Benchmark for RbHgF3 (Pm-3m)

### Volume
| source | value | notes |
|---|---|---|
| RPBE | 20.24 Å³/atom | calculated |
| PBE | 19.8 Å³/atom | calculated |
| SevenNet-0 (machine-learned potential) | 19.88 Å³/atom | calculated |
| CHGNet 0.3.0 (machine-learned potential) | 19.71 Å³/atom | calculated |
| WC | 18.82 Å³/atom | calculated |
| AM05 | 19.11 Å³/atom | calculated |
| experiment | 17.86 Å³/atom | diffraction |

### Lattice constant a
| source | value | notes |
|---|---|---|
| PBE | 4.626 Å | calculated |
| experiment | 4.47 Å | cubic perovskite |